Computed values

According to r2SCAN meta-GGA, monoclinic Al1 As3 Ga2 (Pm, #6) has a theoretical band gap of 1.33 eV.

According to DFT (PBE), an isolated sheet of rhombohedral Ga1 In1 Se2 (R3m, #160) (3 layers) has a theoretical band gap of 0.76 eV.

According to HSE06@PBE, Si2N2O (Cmc21) has a theoretical band gap of 6.40 eV.

According to HSE03, an isolated sheet of orthorhombic B1 N1 (Fmm2, #42) (3 layers) has a theoretical band gap of 4.90 eV. Experiment gives B1 N1 (hexagonal, P63/mmc) a band gap of 5.9 eV (monolayer, 298 K, approximate value).

At the HSE06@PBE level, rhombohedral Li2 Nb1 O6 Ta1 (R3, #146) shows a theoretical band gap of 5.44 eV.

According to PBE0@PBE, the monoclinic Al1 O4 Ta1(0 0 1) surface (C2/m, #12) (6.2 Å film) has a theoretical band gap of 6.97 eV.

At the PBE0@PBE level, trigonal Cd1 S2 Zn1 (P3m1, #156) shows a theoretical band gap of 3.18 eV.

According to DFT-LDA, monoclinic Au2 Cs1 Li1 S2 (C2/m, #12) has a theoretical band gap of 2.19 eV.

At the r²SCAN+D3(BJ) level, the cubic Hg(0 0 1) surface (Im-3m, #229) (5.7 Å film) shows a theoretical band gap of 1.62 eV. Measurements on bulk Hg (solid, R-3m) find a band gap of 0 eV (a metal, no gap).

According to DFT (PBE), the (110) surface of zinc-blende CuCl (F-43m) (9.4 Å film) has a theoretical band gap of 1.16 eV. Experimentally, bulk CuCl (F-43m) has a band gap of 3.4 eV (direct).

According to HSE06@PBE, tetragonal Al1 Ca1 La1 O4 (I4mm, #107) has a theoretical band gap of 4.89 eV.

At the PBEsol+D3 level, the cubic Bi1 Tl1(1 1 0) surface (F-43m, #216) (9.7 Å film) shows a theoretical band gap of 0.00 eV.

According to revPBE, the B1 InN(0 0 1) surface (9.3 Å film) has a theoretical band gap of 0.00 eV. Experiment gives bulk InN (phase not stated) a band gap of 0.7 eV (approximate, revised value).

At the HSEsol level, a sheet of In2Sb6Se6Te5S shows a theoretical band gap of 0.89 eV.

At the DFT-LDA level, a sheet of Bi2InSbTe6 (Pm) (1 layer) shows a theoretical band gap of 0.30 eV.

At the r2SCAN meta-GGA level, the trigonal Cd1 Hg1 Se2(11-20) surface (P3m1, #156) (6.6 Å film) shows a theoretical band gap of 1.62 eV.

According to DFT (PBEsol), the L12 CuAu₃(1 1 1) surface (9.2 Å film) has a theoretical band gap of 0.00 eV. Experimentally, bulk CuAu3 (ordered L1_2, Pm-3m) has a band gap of 0 eV (metallic, no gap).

At the HSE06@PBE level, the orthorhombic Ga1 In2 P3(0 1 0) surface (Imm2, #44) (18.2 Å film) shows a theoretical band gap of 1.82 eV.

According to DFT (PBEsol), the D019 Zr₃Al(0001) surface (10.0 Å film) has a theoretical band gap of 0.00 eV. Experiment gives bulk Zr3Al (Pm-3m) a band gap of 0 eV (a metal, no gap).

According to HSE06@PBE, an isolated sheet of rhombohedral Ga2 Se1 Te1 (R3m, #160) (2 layers) has a theoretical band gap of 1.58 eV. Experiment gives GaTe0.5Se0.5 (alloy, monoclinic, C2/m) a band gap of 1.8 eV (nanostructure, photoluminescence).

According to HSE06 hybrid DFT, the cubic Ge1 Ru1(1 1 0) surface (Pm-3m, #221) (8.5 Å film) has a theoretical band gap of 0.00 eV. Experiment gives bulk Ge1 Ru1 (B20 cubic, P213) a band gap of 0.15 eV (ceramic, electrical resistivity).

At the HSE06+D4 level, trigonal Cd1 O2 Zn1 (P3m1, #156) shows a theoretical band gap of 1.46 eV.

At the HSE06@PBE level, a thin (10-10)-oriented layer of Ga1 N1 (about 14 Å thick) shows a theoretical band gap of 2.90 eV.

According to HSE06+D3(BJ), an isolated sheet of trigonal Ge1 S1 Se1 (P3m1, #156) (1 layer) has a theoretical band gap of 0.75 eV.

According to DFT (PBEsol), the (11-20) surface of Al4AsSb3 (R3m) (10.7 Å film) has a theoretical band gap of 0.46 eV.

According to DFT (PBEsol), the (11-20) face of geikielite (MgTiO₃) (R-3, #148) (10.1 Å film) has a theoretical band gap of 2.96 eV. In the lab, bulk MgTiO3 (R-3) shows a band gap of 3.7 eV (298 K).

At the GW (G₀W₀@PBEsol) level, thortveitite (Sc₂Si₂O₇) shows a theoretical band gap of 7.32 eV.

According to HSE06@PBE, Rh2O3(II)-type In₂O₃ has a theoretical band gap of 2.22 eV. In the lab, In2O3 (Ia-3) shows a band gap of 2.7 eV (300 K, indirect).

According to r2SCAN meta-GGA, the (010) surface of Ti2CoCu (P21/m) (6.0 Å film) has a theoretical band gap of 0.00 eV.

According to DFT (PBE), the orthorhombic Nb2 O5(0 1 0) surface (Pmmn, #59) (19.3 Å film) has a theoretical band gap of 1.27 eV. Measurements on bulk Nb2 O5 (amorphous) find a band gap of 3.4 eV.

According to rVV10, ZnSiO3 (C2/m) has a theoretical band gap of 2.56 eV.

At the revPBE level, the orthorhombic Ag1 Cl3 Li2(0 1 0) surface (Immm, #71) (13.1 Å film) shows a theoretical band gap of 2.99 eV.